{"formula": "V6Ni11B4C", "sg": "C2/m", "xc": "PBE", "formation energy per atom [eV/atom]": -0.27}
{"formula": "sodium lutetium sulfide", "sg": "R-3m", "xc": "TASK", "computed bandgap energy [eV]": 3.55}
{"formula": "AsSbSe2Te", "sg": "R3m", "xc": "optB88-vdW", "formation energy per atom [eV/atom]": -0.10}
{"formula": "VSeTe", "case": "two-dimensional (2D) nanosheet, uniaxially strained in-plane by +0.75%, normal to a shortest lattice vector", "xc": "PBEsol", "N(E) within ~0.2 eV of EF [states/eV per atom]": 0.408, "electron spin polarization in an energy window around EF [%]": -13.45, "largest atomic spin magnetic moment [Bohr magnetons]": 0.780, "energy difference ΔE with respect to the unstrained lattice [meV/atom]": 0.368, "in-plane uniaxial stress (+ tensile, − compressive) [N/m]": 0.518}
{"formula": "ordered Sn0.5Si0.5O2", "sg": "C2", "case": "ε_[010] = +1.6%, uniaxial", "xc": "HSE06@PBE", "computed minimum direct energy gap [eV]": 4.826}
{"formula": "ordered In2Si0.5Ge1.5O7", "sg": "R-3m", "case": "uniaxially strained by -3% along [1-100], zero transverse strain", "xc": "PBE", "computed bandgap energy [eV]": 1.43}
{"formula": "ordered In0.2Al0.8P", "sg": "R3m", "case": "ε_[0001] = -3%, uniaxial", "xc": "PBE", "mean transverse strain ε_trans [%]": 0.666}
{"formula": "AgAl", "sg": "R-3m", "case": "uniaxially strained by +2.4% along [0001], zero transverse strain", "xc": "EAM (force field)", "remark": "doubtful: it relaxed to a cell whose proportions differ from the given one's by over 8%", "energy difference ΔE with respect to the unstrained lattice [meV/atom]": 3.881, "uniaxial stress σ (positive in tension) [GPa]": 2.862}
{"formula": "3C-aluminium nitride", "xc": "PBE+D3(BJ)", "computed bandgap energy [eV]": 3.31, "experimental value": "band gap 5.34 eV (zincblende)"}
{"formula": "ZrSeS", "sg": "P-3m1", "xc": "revTPSS", "remark": "doubtful: it includes the strain energy of another functional's geometry", "formation energy per atom [eV/atom]": -1.32}
{"formula": "NiBi4", "sg": "P4/nbm", "xc": "PBEsol", "cell volume per atom [Å3/atom]": 26.4}
{"formula": "Cu2CdSnO4", "sg": "P-3m1", "xc": "MACE-MPA-0 (machine-learned potential)", "remark": "without LO-TO splitting", "highest-frequency Γ mode without LO–TO splitting [cm-1]": 642}
{"formula": "ordered PtSn0.5Si0.5", "sg": "Pmc21", "xc": "PBE", "cell volume per atom [Å3/atom]": 18.3}
{"formula": "ordered InP0.6As0.4", "sg": "Cm", "case": "ε_[001] = -1.5%, uniaxial", "xc": "PET-OMAD-S (machine-learned potential)", "cell volume per atom [Å3/atom]": 26.3}
{"formula": "ordered Ga0.25Al0.75N", "sg": "P3m1", "xc": "PBEsol", "remark": "without LO-TO splitting", "highest-frequency Γ mode without LO–TO splitting [cm-1]": 806}
{"formula": "Li2GeTeO6", "sg": "R3", "xc": "PBE", "a [angstrom]": 5.061, "unit-cell parameter c [angstrom]": 13.24, "ρ_calc [g/cm^3]": 5.259, "avg. NN distance rNN [angstrom]": 1.928, "shortest Ge–neighbor distance in the first coordination shell [angstrom]": 1.893, "maximum first-shell Ge–neighbour separation r_max [angstrom]": 1.973, "experimental value": "a = 4.996, c = 14.335 Å (single crystal, 273 K, single-crystal X-ray diffraction)"}
{"formula": "MnFe2PdNi8", "sg": "Pmmm", "xc": "LDA", "formation energy per atom [eV/atom]": -0.03}
{"formula": "Cs2CuMnF6", "sg": "R3m", "xc": "PBE+U", "largest atomic spin magnetic moment [Bohr magnetons]": 4.660}
{"formula": "Ta2Nb2SSe7", "case": "sheet", "xc": "LDA", "N(E) within ~0.2 eV of EF [states/eV per atom]": 0.591}
{"formula": "ordered In0.5Ga0.25Al0.25As", "sg": "Pmm2", "case": "(010) biaxial strain, ε = +1.2%", "xc": "CHGNet 0.3.0 (machine-learned potential)", "cell volume per atom [Å3/atom]": 26.7}
{"formula": "HgAl3", "sg": "P-6m2", "xc": "r²SCAN", "N(E) within ~0.2 eV of EF [states/eV per atom]": 0.315}
{"formula": "ZrTaC2", "sg": "Pmmm", "xc": "PBEsol", "formation energy per atom [eV/atom]": 0.13}
{"formula": "PdNi3", "sg": "P4/mmm", "case": "-3.6% uniaxial strain along [110], other dimensions held", "xc": "PBE", "avg. NN distance rNN [angstrom]": 2.478, "shortest Ni–neighbor distance in the first coordination shell [angstrom]": 2.420, "maximum first-shell Ni–neighbour separation r_max [angstrom]": 2.649}
{"formula": "SrMn2As2", "sg": "P-3m1", "case": "(0001) biaxial strain, ε = +2%", "xc": "PET-OMat-S (machine-learned potential)", "remark": "not the ground state", "cell volume per atom [Å3/atom]": 21.9}